Calculations on Li6O(O2)2 [P-3m1] with DFT (r2SCAN) yield an average volume per atom of 8 Å³/atom.
With DFT (r2SCAN), we obtain for BaYF5 [C2/c] an average volume per atom of 15 Å³/atom.
With DFT (PBE), we obtain for ScS2 [P-3m1, trigonal] an average volume per atom of 23 Å³/atom.
In experiments on AgAlS2 (P3m1), the volume is 18.14 Å³/atom (diffraction). Calculations on AgAlS2 [P3m1] with DFT (r2SCAN) yield an average volume per atom of 18 Å³/atom.